LDA run on manganous chloride (C2/m, no. 12), (001) plane strained biaxially by -3.6% finished: theoretical band gap = 1.5 eV
r2SCAN run on L12 La3In (Pm-3m, no. 221) finished: heat of formation = -0.4 eV atom⁻¹
PBEsol run on HfZrN2 (P-6m2) finished: atomic volume = 12 Å³/atom
PBE0@PBE run on wurtzite boron monoarsenide (P6_3mc, no. 186) finished: theoretical minimum direct band gap = 3.675 eV; vs observed: BAs (zinc blende, F-43m): smallest direct gap = 4.12 eV (300 K, spectroscopic ellipsometry)
PBE run on cubic perovskite PbSnO3 (Pm-3m) finished: atomic volume = 14 Å³/atom; vs observed: PbSnO3 (Fd-3m): volume = 15.39 Å³/atom (diffraction)
optB88-vdW run on ZrTiSi2 (Pmmm), at 4 GPa finished: electronic DOS in a window of about ±0.2 eV centered on the Fermi energy = 0.500 states/eV per atom, average electron speed at the Fermi level = 4.529 10⁵ m/s
PBE0 run on YTlTe2 (I4/mcm, no. 140) finished: theoretical band gap = 1.7 eV
LDA run on TaVO4 (P-421m), spins ferromagnetic (remark: doubtful: it includes the strain energy of another functional's geometry) finished: heat of formation = -3.1 eV atom⁻¹
LDA run on CdZnHg2Te4 (P-42m, no. 111), [001] axis strained uniaxially by +2% finished: strain energy = 1.131 meV/atom, uniaxial stress σ (positive in tension) = 0.593 GPa
LDA run on SnPbSTe (R3m, no. 160) (remark: doubtful: the gap is so narrow that the bands may be inverted) finished: average electron effective mass = 0.35 m_0
r2SCAN run on Mg2Cd4Se3Te3 (P3m1, no. 156), [11-20] axis strained uniaxially by -1.6% (remark: doubtful: the differences between the cells may be largely numerical noise or rounding) finished: average electron effective mass = 0.15 m_0
PET-MAD-S 1.6 (machine-learned potential) run on LuCuPF (R3m) (remark: without LO-TO splitting) finished: maximum zone-center phonon frequency (no LO-TO splitting) = 344 cm^-1
revTPSS run on rock salt barium monosulfide, P = 2 GPa finished: atomic volume = 32 Å³/atom; vs observed: BaS (Fm-3m) at ambient pressure: volume = 32.58 Å³/atom (diffraction)
PET-OMat-S (machine-learned potential) run on MnFe2Ni (C2/m, no. 12), (001) plane strained biaxially by +2% finished: atomic volume = 12 Å³/atom
B3PW91 run on Bi2Te2Se (R3m, no. 160) finished: theoretical band gap = 1.1 eV; vs observed: Bi2Te2Se (kawazulite, rhombohedral tetradymite-type, R-3m): band gap = 0.3 eV (single crystal, 295 K, infrared reflectance with Kramers-Kronig analysis)
PBEsol run on divanadium trioxide (R-3m, no. 166), P = 4 GPa finished: lattice constant a = 6.040 angstrom, c-axis lattice parameter = 7.762 angstrom, theoretical density = 3.044 g/cm³, ⟨dNN⟩ = 1.753 angstrom, minimum first-shell coordination distance d_min of V = 1.753 angstrom, maximum first-shell V–neighbour separation r_max = 1.753 angstrom; vs observed: V2O3 (corundum, R-3c) at ambient pressure: density = 4.87 g/cm³ (given as specific gravity)
r2SCAN run on GeTiO3 (Pm-3m, no. 221) finished: theoretical band gap = 2.4 eV
RPBE run on Li2Be2SiS (P4mm) (remark: doubtful) finished: direction-averaged optical dielectric constant = 9.615
PBEsol run on In2AlGaO6 (Cm), +0.8% biaxial strain in the (001) plane finished: strain energy = 0.432 meV/atom, mean in-plane normal stress in the tension-positive convention = 1.111 GPa
PET-OMat-S (machine-learned potential) run on AgInAu2Sn (P3m1), -1.2% biaxial strain in the (10-10) plane finished: strain energy = 0.175 meV/atom, mean in-plane normal stress in the tension-positive convention = -0.100 GPa
PBEsol run on CoWP (Pnma, no. 62) finished: atomic volume = 12 Å³/atom
PBEsol run on Mo6PtAl (P-4m2, no. 115), [100] axis strained uniaxially by -3% finished: atomic volume = 15 Å³/atom
PBEsol run on LaLuO3 (P3m1), -0.75% biaxial strain in the (0001) plane finished: atomic volume = 14 Å³/atom
PBEsol run on CoNi2Al3 (P4/mmm, no. 123), strained +2.25% in shear between [100] and [001] finished: theoretical band gap = 0.0 eV
optB86b-vdW run on BAlN2 (P3m1, no. 156) finished: orientationally averaged effective hole mass (harmonic average) = 0.830 m_0
HSE06@PBE run on Hf2ZrO6 (I4/mmm, no. 139) finished: theoretical band gap = 5.5 eV
PBE run on Cu2InAlSe4 (P-3m1, no. 164), [11-20] axis strained uniaxially by +2.25% finished: average electron effective mass = 0.14 m_0
r2SCAN run on ZnTe (F-43m) finished: theoretical minimum direct band gap = 1.797 eV; vs observed: band gap = 2.26 eV (bulk)
r2SCAN run on ordered V5Sn1.5Si1.5 (P-62m, no. 189), (10-10) plane strained biaxially by -3.6% finished: electronic DOS in a window of about ±0.4 eV centered on the Fermi energy = 0.690 states/eV per atom, mean in-plane normal stress in the tension-positive convention = -8.776 GPa
PET-OMAD-S+D3(BJ) (machine-learned potential) run on WMoS2Se2 (P-6m2), -0.5% biaxial strain in the (0001) plane finished: atomic volume = 17 Å³/atom
PBEsol run on LiSb2 (Cmcm, no. 63), (100) plane strained biaxially by +0.75% finished: maximum first-shell Li–neighbour separation r_max = 3.240 angstrom
r2SCAN run on rock salt silver monochloride (Fm-3m, no. 225), (111) plane strained biaxially by +1.6% (remark: doubtful) finished: orientationally averaged effective hole mass (harmonic average) = 0.702 m_0